Pb4Hg3InNa8 (space group P-6m2, #187)
functional: DFT-PBE
average volume per atom: 30 A^3/atom

GeSb2Se4 (space group I-4m2, #119), under 2 GPa pressure
functional: PET-OMat-S (machine-learned potential)
average volume per atom: 26 A^3/atom

V2CaAs2 (space group P-3m1, #164), (0001) biaxial strain, ε = +0.75%
functional: SevenNet-0 (machine-learned potential)
average volume per atom: 20 A^3/atom

BiZn (space group Pbca, #61), (001) biaxial strain, ε = +3%
functional: DFT-PBEsol
average volume per atom: 27 A^3/atom
expt.: unstrained BiZn (P63mc): volume = 33.44 Å³/atom (diffraction)

AlB2-type TiB2
functional: DFT-PBEsol
average volume per atom: 8 A^3/atom
expt.: volume = 8.55 Å³/atom (diffraction)

MnSe (space group R-3m)
functional: DFT-PBEsol
average volume per atom: 19 A^3/atom
expt.: MnSe (P63mc): volume = 24.70 Å³/atom (diffraction)

Mo3NbTaTi (space group Cmm2, #35)
functional: DFT-r2SCAN
average volume per atom: 16 A^3/atom

NbLuC2 (space group R-3m, #166)
functional: DFT-PBEsol
average volume per atom: 12 A^3/atom

HfTi3O8 (space group Cm), -1.5% biaxial strain in the (100) plane
functional: PW91
average volume per atom: 13 A^3/atom

FeMnB2 (space group P2_1/m, #11)
functional: DFT-PBEsol
average volume per atom: 8 A^3/atom

CdGeSe2 (space group P4mm, #99)
functional: DFT (LDA)
average volume per atom: 21 A^3/atom

zincblende CdTe
functional: DFT-PBE
average volume per atom: 36 A^3/atom
expt.: volume = 34.01 Å³/atom (diffraction)